Simulation summary

## Pt₃Zn₃SnSb (Pmm2), +1.5% biaxial strain in the (100) plane
PET-MAD-S 1.6 (machine-learned potential) results
remark: doubtful: it relaxed to a cell whose proportions differ from the given one's by over 8%
volume: 17.3 Å³ per atom

## AgIn (P3m1), +0.8% uniaxial strain along [0001]
r²SCAN results
volume: 21.2 Å³ per atom

## Sr₂TiSnO₆ (I4/m)
r²SCAN results
volume: 12.6 Å³ per atom

## HfPtS₂Se₂ (P3m1)
rev-vdW-DF2 results
volume: 21.8 Å³ per atom

## BaAu₂ (P6/mmm)
r²SCAN results
volume: 28.3 Å³ per atom
measured: volume = 27.44 Å³/atom (diffraction)

## chalcopyrite MgSiAs₂
PBEsol results
volume: 23.4 Å³ per atom

## Mg₃Al₂O₆ (R3m), at 8 GPa
SevenNet-l3i5 (machine-learned potential) results
volume: 10.3 Å³ per atom

## Ti₃Mn₃Sn₂ (P6̄m2)
AM05 results
volume: 15.3 Å³ per atom

## MgCoGeO4 (Imma), -0.5% biaxial strain in the (010) plane
rigid-ion Morse (force field) results
volume: 10.4 Å³ per atom

## ordered InCl₀.₂₅I₀.₇₅ (P3m1)
LDA results
volume: 32.5 Å³ per atom

## SbAs (Pm3̄m)
PBEsol results
volume: 22.0 Å³ per atom
measured: SbAs (R-3m): volume = 25.35 Å³/atom (diffraction)

## β-quartz SiO₂, at 5 GPa
Vashishta (force field) results
volume: 12.2 Å³ per atom
measured: SiO2 (P6222) at ambient pressure: volume = 13.23 Å³/atom (diffraction)

## Sc₂RuFeO₆ (R3)
PET-OMat-S (machine-learned potential) results
volume: 11.3 Å³ per atom

## TiW₂HfSi₄ (Pmm2)
SevenNet-l3i5 (machine-learned potential) results
volume: 15.7 Å³ per atom

## ordered Sc₀.₇₅In₀.₂₅N (Pmmm)
r²SCAN+rVV10 results
volume: 11.6 Å³ per atom

## ZrGe3O8 (P2/c), P2/c order with 25% unlike pairs
rigid-ion Morse (force field) results
volume: 11.2 Å³ per atom

## In₂AlP₃ (P3m1)
PET-MAD-S 1.6+D3(BJ) (machine-learned potential) results
volume: 23.6 Å³ per atom

## Li₄H₄SeSO₁₀ (P1), +0.5% uniaxial strain along [100]
PET-MAD-S 1.6 (machine-learned potential) results
volume: 10.7 Å³ per atom

## WC-type VN
GFN1-xTB (tight binding) results
volume: 7.8 Å³ per atom
measured: VN (Fm-3m): volume = 8.82 Å³/atom (293 K, diffraction)

## EuRhPdAl₉ (P6̄m2)
PBEsol results
volume: 18.4 Å³ per atom

## phosgenite-type Pb₂CO₃Br₂
PET-MAD-S 1.6 (machine-learned potential) results
volume: 20.1 Å³ per atom
measured: volume = 19.67 Å³/atom (diffraction)

## TiSi₄C₅ (I4̄m2)
r²SCAN results
volume: 10.9 Å³ per atom

## GeSi4 (Cm), -0.5% biaxial strain in the (100) plane
PET-OMat-S (machine-learned potential) results
volume: 20.8 Å³ per atom

## Ni₃Cu₃Sn₂ (Amm2), +1.2% biaxial strain in the (100) plane
PBE results
volume: 13.9 Å³ per atom